DFT results

With DFT-PBE, we obtain for La3RuAl2O9 (P4/mmm) a density of 6.813 g/cm³, a mean distance to the nearest neighbour of 2.076 Å, a lattice constant a of 3.880 Å, a lattice constant c of 11.59 Å and a mean distance from the Ru site to its 6 nearest neighbours of 1.974 Å.
Calculations on monoclinic YNbO4 (yttrium niobate) (P2/c, no. 13) (+2% biaxial strain in (010), no Poisson relaxation) with SevenNet-l3i5 (machine-learned potential) yield an energy relative to the unstrained cell of 11.54 meV/atom and a mean in-plane stress, positive in tension of 6.984 GPa.
With MACE-MPA-0 (machine-learned potential), we obtain for rutile tin dioxide (P4_2/mnm, no. 136) (remark: without LO-TO splitting) a highest zone-center phonon frequency of 706 cm⁻¹. Experimentally, SnO2 (P42/mnm) has a highest zone-centre phonon of 781 cm⁻¹ (Raman).
With DFT-PBE, we obtain for tetragonal CuAlTe2 (copper aluminum ditelluride) (I-42d, no. 122) (uniaxial strain ∥ [110]: +1.2%) a lowest optical phonon at the zone centre (negative if imaginary) of 57.28 cm⁻¹.
With GFN1-xTB (tight binding), we obtain for trigonal C1 Ge6 Sn1 (P3m1, no. 156) (uniaxial strain ∥ [0001]: +3%) a density of states within about 0.2 eV of the Fermi level of 0.157 states/eV per atom, an energy relative to the unstrained cell of 6.060 meV/atom and a uniaxial stress, positive in tension of 3.044 GPa.
Calculations on orthorhombic Ag1 Cu3 Ni2 Sn2 (Amm2, no. 38) (8 GPa) with DFT (LDA) yield a volume of 13.1 Å³ per atom.
With DFT-PBEsol, we obtain for rhombohedral ordered In0.5Al0.5ScO3 (R3, no. 146) (biaxially strained by +1.5% in the (0001) plane) (remark: doubtful: it includes the strain energy of another functional's geometry) an energy relative to the unstrained cell of -1.363 meV/atom.
With SevenNet-l3i5 (machine-learned potential), we obtain for trigonal ordered Cd0.5Hg0.5Se0.5Te0.5 (P3m1, no. 156) a volume of 33.6 Å³ per atom.
With DFT-r2SCAN, we obtain for cubic Ga1 Si1 (F-43m, no. 216) (remark: doubtful: it includes the strain energy of another functional's geometry) an energy relative to the I-4m2 structure of -6.66 meV/atom.
Calculations on orthorhombic Co1 Ni3 Si8 (Cmmm, no. 65) with GFN1-xTB (tight binding) yield a volume of 14.5 Å³ per atom.
Calculations on Y2Pd2BiSb (R3m) (on the lattice of Y2Ni2BiSb) with DFT-PBEsol yield a mean distance to the nearest neighbour of 2.716 Å and a mean distance from the Pd site to its 8 nearest neighbours of 2.741 Å.
Calculations on rhombohedral Fe1 Mn1 O3 (R3c, no. 161) with DFT-HSE06 (remark: not the ground state) yield a net magnetic moment of 1.74 μB per atom.
Calculations on tetragonal LiAsO2 (lithium metaarsenite) (P4mm, no. 99) with rev-vdW-DF2 (remark: without LO-TO splitting) yield a highest zone-center phonon frequency of 594 cm⁻¹.
Calculations on orthorhombic Ag3 Ir1 (Pmm2, no. 25) (in the unit cell of CoAg3) with DFT-PBEsol yield a mean distance to the nearest neighbour of 2.730 Å and a mean distance from the Ir site to its 12 nearest neighbours of 2.781 Å.
Calculations on tetragonal ordered W0.75Mo0.25O3 (P4, no. 75) (uniaxial strain ∥ [001]: -3%) with SevenNet-l3i5 (machine-learned potential) yield an energy relative to the unstrained cell of 9.288 meV/atom and a uniaxial stress, positive in tension of -7.815 GPa.
With revPBE, we obtain for rhombohedral Bi1 Ga1 O3 (R-3, no. 148) (remark: doubtful: it relaxed to a cell whose proportions differ from the given one's by over 8%) a mean electron effective mass of 0.75 electron masses.
With DFT-PBEsol, we obtain for V2TaNbS8 (C2/m) a density of states within about 0.4 eV of the Fermi level of 0.669 states/eV per atom.
With DFT-PBE, we obtain for orthorhombic Co3 Ni2 Si10 (Immm, no. 71) (uniaxial strain ∥ [100]: -1.2%) a density of states within about 0.4 eV of the Fermi level of 0.218 states/eV per atom, an energy relative to the unstrained cell of 1.272 meV/atom and a uniaxial stress, positive in tension of -2.572 GPa.
Calculations on rhombohedral As2 Li1 Sn2 (R-3m, no. 166) with DFT-r2SCAN yield a volume of 23.7 Å³ per atom.
With DFT-PBEsol, we obtain for tetragonal Co1 La2 O4 (I4/mmm, no. 139) a density of 7.407 g/cm³, a mean distance to the nearest neighbour of 2.121 Å, a lattice constant a of 3.767 Å, a lattice constant c of 12.66 Å and a mean distance from the Co site to its 4 nearest neighbours of 1.883 Å.
Calculations on tetragonal Hf1 Nb1 O6 Sr2 (I4/m, no. 87) with WC yield a volume of 13.2 Å³ per atom.
Calculations on hexagonal Ge1 O4 Ti1 (P6_3mc, no. 186) with DFT-r2SCAN yield a theoretical smallest direct gap of 4.856 eV.
With SevenNet-l3i5 (machine-learned potential), we obtain for Ni3Cu3InBi (Pm) (-0.5% biaxial strain in the (001) plane) (remark: doubtful: it relaxed to a cell whose proportions differ from the given one's by over 8%) a volume of 14.5 Å³ per atom.
With DFT-PBEsol, we obtain for monoclinic Bi1 Sb1 Te4 Tl2 (C2/m, no. 12) (uniaxial strain ∥ [100]: +1.5%) a theoretical smallest direct gap of 0.288 eV.